First-principles data

| crystal | space group | case | theory | volume [Å³/atom] | experimental value |
|---|---|---|---|---|---|
| CuAu-ordered Ga2AsSb | P-4m2 | +1% biaxial strain in the (001) plane | PBE+D3(BJ) | 26.3 | - |
| Ti$_{2}$Ta$_{3}$Nb$_{3}$C$_{4}$ | P3m1 | -1% uniaxial strain along [0001] | GGA-PBEsol | 13.4 | - |
| WCr2B3 | Amm2 | +1% biaxial strain in the (001) plane | GGA-PBEsol | 9.0 | - |
| fluorite-type scandium dihydride | - | +2% biaxial strain in the (001) plane | GGA-PBEsol | 9.0 | unstrained ScH2 (Fm-3m): volume = 9.12 Å³/atom (diffraction) |
| KNiP$_{3}$O$_{9}$ | R3 | -0.75% biaxial strain in the (11-20) plane | GGA-PBE | 15.0 | unstrained KNiP3O9 (R3): volume = 14.58 Å³/atom (diffraction) |
| In4P3Sb | Amm2 | - | GGA-PBE | 28.8 | - |
| ferroelectric LiNbO3 | R3c | +3% biaxial strain in the (0001) plane | PET-MAD-S 1.6 (machine-learned potential) | 11.0 | unstrained LiNbO3 (R3c): volume = 10.62 Å³/atom (300 K, diffraction) |
| MoN (molybdenum mononitride) | P6$_{3}$/mmc | - | r²SCAN | 10.0 | MoN (P63mc): volume = 10.01 Å³/atom (diffraction) |